formula & symmetry & system & functional & remark & result & experiment \\
\hline
Ta$_{2}$Pt$_{3}$Se$_{8}$ & Pbam, #55 & ε$_{biax}$ = -2% in the (001) plane & SevenNet-0+D3(BJ) (machine-learned potential) & - & E(ε) − E(0) 5.076 meV atom⁻¹; avg. in-plane stress (+ = tension) -2.018 GPa & - \\
S (sulfur) & P3$_{1}$21, #152 & - & LDA & doubtful: it relaxed to a cell whose proportions differ from the given one's by over 8% & volume 21 Å^3/atom & S (Fddd): volume 25.76 Å³/atom (298 K, diffraction) \\
Sn$_{3}$SiGe$_{2}$ & Imm2, #44 & ε$_{biax}$ = +2% in the (001) plane & PBE & doubtful & density of states N(E) averaged over approximately E$_{F}$ ± 0.2 eV 0.118 states/eV per atom & - \\
ordered Sr$_{0.875}$Ca$_{0.125}$ZrO$_{3}$ & Pm$\bar{3}$m, #221 & - & MACE-MPA-0 (machine-learned potential) & - & volume 15 Å^3/atom & - \\